DFT results

At the DFT (PBEsol) level, the AlMn5Nb4(110) surface in #123 (4.3 Å film) shows a work function of 4.43 eV.
At the SevenNet-0 (machine-learned potential) level, the (11-20) surface of LaTlSSe in R3m (10.7 Å film) shows a specific surface energy of 0.53 J m⁻².
According to DFT (LDA), the neutral Ge_Sn defect (site 1 of 6) in Sn3Ge3Si in #1 (42-atom cell, from the pure elements) (remark: doubtful: it includes the strain energy of another functional's geometry) has a defect formation energy of 0.14 eV.
At the r2SCAN+D3(BJ)-ATM level, the (010) surface of Rb2CuVS4 in Fddd (16.6 Å film) shows an IP of 4.44 eV.
According to DFT (PBEsol), GaIn2Zr in #139 has a K0 of 96 GPa.
According to hybrid DFT (HSE06), the F_O defect in ZnSc3O in #221 (1 in 7) has a density of states within about 0.4 eV of the Fermi energy of 0.379 states/eV per atom.
According to DFT (PBEsol), a slab cut parallel to the (100) plane of PdNbHf (about 8 Å thick (on the ordered crystal's own axes), with Ni for the outermost Pd) has a mean distance to the closest neighbouring atom of 2.623 Å, a z_max − z_min of the atomic positions of 6.606 Å and a nearest-neighbor distance between a substituted site and the rest of the film of 2.558 Å.
According to DFT (PBEsol), RaAg2SiS4 in I222 has a calculated Eg of 0.90 eV.
According to hybrid DFT (HSE06), the Co2CdF6(10-10) surface in #162 (17.9 Å film) has a maximum site-projected spin moment of 2.738 μ_B.
At the vdW-DF-cx level, the NiGeO3(0001) surface in #148 (9.1 Å film) shows a maximum site-projected spin moment of 1.570 μ_B.
At the r2SCAN+rVV10 level, the Zn_Ru defect in RuLaBa2O6 in #148 (1 in 4) (remark: not the ground state) shows a maximum site-projected spin moment of 1.616 μ_B.
According to hybrid DFT (HSE06), Ca substituting for Zr in La2Zr2O7 in Fd-3m (1 in 8) has a calculated largest spacing between adjacent energy levels near the Fermi level of 4.747 eV, a calculated electronic gap between occupied and empty levels of 0.000 eV, a total spin moment per cell of 2 μ_B and a maximum site-projected spin moment of 0.234 μ_B.
According to PET-OMAD-S (machine-learned potential), GaW4Ta2B7 in #5 has a Debye temperature (elastic) of 490.9 K.
According to DFT (r2SCAN), the Pd_Ru defect in Al3Ru2 in #139 (1 in 18) has a substitution energy E_sub of -0.33 eV.
According to MACE-MPA-0 (machine-learned potential), the neutral V_W defect in Pt2WTiSi4 in #123 (32-atom cell, from the pure elements) has a defect formation energy of 0.64 eV.
At the vdW-DF2 level, the neutral Ru_Ir defect in Ir3RuO8 in #148 (24-atom cell, from the pure elements) (remark: doubtful: it includes the strain energy of another functional's geometry) shows a defect formation energy of -1.03 eV.
At the vdW-DF-C09 level, the Sb_S defect in sodium bisulfide in #160 (1 in 12) (remark: doubtful: it includes the strain energy of another functional's geometry) shows a substitution energy E_sub of 3.47 eV.
At the hybrid DFT (HSE06) level, the NbTaC(11-20) surface in #156 (7.8 Å film) shows a calculated Eg of 0.00 eV.
At the DFT (r2SCAN) level, LaAuCu2 in R3m shows a density of states within about 0.2 eV of the Fermi energy of 0.605 states/eV per atom and an average Fermi velocity of 4.626 10⁵ m/s.
According to r2SCAN+SOC, the neutral Cu_Ag defect in Cu4AgTi3 in #25 (32-atom cell, from the pure elements) (remark: doubtful: it includes the strain energy of another functional's geometry) has a defect formation energy of -0.34 eV.
According to DFT (LDA), a slab cut parallel to the (10-11) plane of Ni2PtCo2 (about 9 Å thick (on the ordered crystal's own axes)) has a net magnetic moment μ of 1.02 Bohr magnetons per atom.
At the DFT (LDA) level, the PtTl2Cl5Br(100) surface in #107 (10.4 Å film) shows an electron affinity of 5.48 eV.
At the PET-MAD-S 1.6 (machine-learned potential) level, the neutral Pt_La defect (site 6 of 7) in Pt4RuLa7 in #8 (36-atom cell, from the pure elements) shows a defect formation energy of 1.41 eV.
At the rVV10 level, a nanosheet of NbGeTe4 in #36 (1 layer) shows a cleaving energy of 0.46 J m⁻².
According to DFT (PBEsol), the FeMn2(001) surface in #12 (11.2 Å film) has a specific surface energy of 3.58 J m⁻².
Experimentally, undoped Ag2GeS3 (Cmc21) has a band gap of 2.04 eV (powder, UV-vis diffuse reflectance). At the SG4 level, the Sn_Ge defect in Ag2GeS3 in #36 (1 in 6) shows a calculated largest spacing between adjacent energy levels near the Fermi level of 0.464 eV and a calculated electronic gap between occupied and empty levels of 0.464 eV.
According to r2SCAN+rVV10, the Cl_Te defect in Cd2SeTe in #156 (1 in 9) has a calculated largest spacing between adjacent energy levels near the Fermi level of 0.734 eV and a calculated electronic gap between occupied and empty levels of 0.000 eV.
At the DFT (r2SCAN) level, the In_Zr defect in K2NiF4-type ZrBa2O4 (1 in 5) shows a unit-cell parameter a of 4.205 Å, a unit cell dimension c of 13.44 Å, an avg. dopant–NN distance (6 neighbors) of 2.162 Å and a relative change in volume per atom of 0.160 %.
According to DFT (r2SCAN), the (100) surface of Pd2CuAl in I4/mmm (8.0 Å film) has a specific surface energy of 1.73 J m⁻².
At the DFT (PBEsol) level, a neutral Se vacancy (site 3 of 3) in Zn7Se6Te in Imm2 (28-atom cell, from the pure elements) shows a defect formation energy of 3.56 eV.
According to DFT (LDA), the AuRbSeS2(010) surface in #15 (12.4 Å film) (remark: doubtful: it includes the strain energy of another functional's geometry) has a specific surface energy of 0.26 J m⁻².
At the hybrid DFT (HSE06) level, Pd substituting for Ag (14-fold site) in LaAg8Cu4 in C2/m (1 in 16) shows a substitution energy E_sub of -0.78 eV.